DFT results

Er2Mn2O7 pyrochlore was studied in r2SCAN meta-GGA, where its mean atomic volume equals 10.8 A^3/atom. In the lab, it shows a volume of 10.94 Å³/atom (diffraction).
Ba8Sr7CaTi16O48 (I4mm) was studied in r²SCANh, where its mean atomic volume equals 12.3 A^3/atom.
CaMg2Pt intermetallic (No. 63) was studied in r²SCAN+rVV10, where its mean atomic volume equals 22.4 A^3/atom.
Sc4PS3 (No. 139) was studied in r2SCAN meta-GGA, where its mean atomic volume equals 18.0 A^3/atom.
Within r²SCAN+rVV10, wurtzite-derived cadmium germanium nitride is found to have a mean atomic volume of 13.1 A^3/atom.
Ni2VO2(BO3) (No. 18) was studied in r²SCAN+U, where its mean atomic volume equals 9.5 A^3/atom.
magnesium hafnium iron nitride (Mg15Hf48FeN16) (No. 42) was studied in DFT (PBEsol), where its mean atomic volume equals 17.2 A^3/atom.
Sc12Cu5Sn intermetallic (No. 71) was studied in r2SCAN meta-GGA, where its mean atomic volume equals 20.6 A^3/atom.
calcium aluminum niobium oxide (Ca2AlNbO6) (No. 14) was studied in r2SCAN meta-GGA, where its mean atomic volume equals 11.1 A^3/atom.
Within r2SCAN meta-GGA, CaIrZn3 intermetallic (No. 129) is found to have a mean atomic volume of 19.2 A^3/atom.
Within r²SCAN+rVV10, L11 PdPt is found to have a mean atomic volume of 14.9 A^3/atom.
Within rev-vdW-DF2, Sb8O(NO3)(PO4)7 (No. 8) is found to have a mean atomic volume of 13.8 A^3/atom.
calcium lead aluminum oxide (CaPbAl4O8) (No. 44) was studied in r²SCAN+rVV10, where its mean atomic volume equals 12.7 A^3/atom.
double perovskite Mn2FeReO6 was studied in r²SCAN+U, where its mean atomic volume equals 10.8 A^3/atom.
scandium fluoride (Sc6F) (No. 162) (without spin polarization) was studied in r2SCAN meta-GGA, where its mean atomic volume equals 21.5 A^3/atom.
Within r²SCAN+U, LuFe7(PO4)8 (No. 1) is found to have a mean atomic volume of 15.8 A^3/atom.